orthorhombic Hf2Si3C5 (Imm2, No. 44) was studied in DFT (r2SCAN) (remark: without LO-TO splitting), where its highest-frequency Γ mode without LO–TO splitting equals 905 cm-1.
Al6P5As (P-4m2) was studied in DFT-PBEsol (remark: without LO-TO splitting), where its highest-frequency Γ mode without LO–TO splitting equals 473 cm-1.
orthorhombic AgSn2Te3 (Immm, No. 71) was studied in DFT (LDA) (remark: without LO-TO splitting), where its highest-frequency Γ mode without LO–TO splitting equals 124 cm-1.
Within hybrid DFT (HSE06), rhombohedral ordered Ga0.5Al0.5O (R-3m, No. 166) (under uniaxial strain of -1.2% in the [1-100] direction) (remark: without LO-TO splitting) is found to have a highest-frequency Γ mode without LO–TO splitting of 735 cm-1.
Within r2SCAN+D3(BJ), monoclinic KNaYScS4 (P2/m, No. 10) (remark: without LO-TO splitting) is found to have a highest-frequency Γ mode without LO–TO splitting of 313 cm-1.
Within hybrid DFT (HSE06), In4PAsSb2 (Amm2) (remark: without LO-TO splitting) is found to have a highest-frequency Γ mode without LO–TO splitting of 285 cm-1.
rhombohedral PbSb2SnO6 (R3, No. 146) was studied in DFT (r2SCAN) (remark: without LO-TO splitting), where its highest-frequency Γ mode without LO–TO splitting equals 697 cm-1.
A15 Mo3Si (Pm-3n) (on the lattice of Ti3Si) was studied in hybrid DFT (HSE06) (remark: without LO-TO splitting), where its highest-frequency Γ mode without LO–TO splitting equals 298 cm-1.
tetragonal Ca3Zn2Ga (P4/mmm, No. 123) (-1% (100) biaxial strain) was studied in DFT (r2SCAN) (remark: without LO-TO splitting), where its highest-frequency Γ mode without LO–TO splitting equals 182 cm-1.
Within PET-OMAD-S (machine-learned potential), SnSi3 (P-3m1) (remark: without LO-TO splitting) is found to have a highest-frequency Γ mode without LO–TO splitting of 456 cm-1.
Within MACE-MPA-0 (machine-learned potential), tetragonal Cr5Ru3 (P4/mmm, No. 123) (remark: without LO-TO splitting) is found to have a highest-frequency Γ mode without LO–TO splitting of 232 cm-1.
Within DFT (r2SCAN), rhombohedral CdIn4Sb4Se (R3m, No. 160) (remark: without LO-TO splitting) is found to have a highest-frequency Γ mode without LO–TO splitting of 202 cm-1.
Within hybrid DFT (HSE06), CaAg4P2 (Cmmm) (at 2.5 GPa) (remark: without LO-TO splitting) is found to have a highest-frequency Γ mode without LO–TO splitting of 439 cm-1.
hexagonal Ta2GeB (P63/mmc, No. 194) was studied in DFT-PBEsol (remark: without LO-TO splitting), where its highest-frequency Γ mode without LO–TO splitting equals 668 cm-1.
trigonal SrMgAg2In2 (P-3m1, No. 164) (under +1.5% shear between [1-100] and [0001]) was studied in PET-MAD-S 1.6 (machine-learned potential) (remark: without LO-TO splitting), where its highest-frequency Γ mode without LO–TO splitting equals 178 cm-1.
zinc-blende Si0.5Ge0.5 (+2.4% (111) biaxial strain) was studied in DFT (r2SCAN) (remark: without LO-TO splitting), where its highest-frequency Γ mode without LO–TO splitting equals 408 cm-1. When Si0.5Ge0.5 (diamond-type random alloy, Fd-3m) is measured, the highest zone-centre phonon is 490 cm⁻¹ (film, 300 K, Raman scattering).
Within DFT (r2SCAN), ε-iron monosilicide (+2% (001) biaxial strain) (remark: without LO-TO splitting) is found to have a highest-frequency Γ mode without LO–TO splitting of 476 cm-1. In experiments on unstrained FeSi (cubic, P213), the highest zone-centre phonon is 466 cm⁻¹ (single crystal, 20 K, infrared reflectivity with Kramers-Kronig analysis).
monoclinic CuNbO3 (C2/m, No. 12) (+3% (100) biaxial strain) was studied in DFT-PBEsol (remark: without LO-TO splitting), where its highest-frequency Γ mode without LO–TO splitting equals 879 cm-1.
BeO (P42/mnm) was studied in PET-OMAD-S (machine-learned potential) (remark: without LO-TO splitting), where its highest-frequency Γ mode without LO–TO splitting equals 962 cm-1. Experimentally, BeO (bromellite, P63mc) has a highest zone-centre phonon of 1097 cm⁻¹ (Raman).
tetragonal VCo3Al2 (P4/mmm, No. 123) (under uniaxial strain of +2.4% in the [001] direction) was studied in DFT-PBEsol (remark: without LO-TO splitting), where its highest-frequency Γ mode without LO–TO splitting equals 368 cm-1.
Rb2MgSiSe4 (I-42m) (on the lattice of Rb2MgSiS4) was studied in hybrid DFT (HSE06) (remark: without LO-TO splitting), where its highest-frequency Γ mode without LO–TO splitting equals 441 cm-1.
rhombohedral ordered Cs0.5Na0.5H (R3m, No. 160) was studied in hybrid DFT (HSE06) (remark: without LO-TO splitting), where its highest-frequency Γ mode without LO–TO splitting equals 802 cm-1.
Within DFT-PBEsol, LiTi2C (R3m) (remark: without LO-TO splitting) is found to have a highest-frequency Γ mode without LO–TO splitting of 664 cm-1.
Within DFT-PBEsol, wurtzite ZnS (P63mc) (+2.25% shear strain between [0001] and [11-20]) (remark: without LO-TO splitting) is found to have a highest-frequency Γ mode without LO–TO splitting of 337 cm-1. As measured, unstrained ZnS (F-43m) has a highest zone-centre phonon of 278 cm⁻¹ (at 16 K, by Raman scattering).